Within r2SCAN, LiS2 [P21/c, #14] (remark: without LO-TO splitting) is found to have a maximum zone-center phonon frequency (no LO-TO splitting) of 602 cm^-1.

Experiment gives Ca3SnO (Pm-3m) a volume of 22.59 Å³/atom (diffraction). Within PBEsol, inverse perovskite Ca3SnO is found to have a volume of 22 A^3/atom.

Pb3ZnSTe2Se [Pm] (+2.4% uniaxial strain along [001]) was studied in HSE03, where its calculated minimum direct band gap equals 1.162 eV.

Within r2SCAN+D3(BJ)-ATM, K2CdSnS4 [I-42m, #121] (at p = 6 GPa) is found to have a ⟨ε∞⟩ of 5.080, a n∞ (orientational average) of 2.254 and a ne − no of 0.272.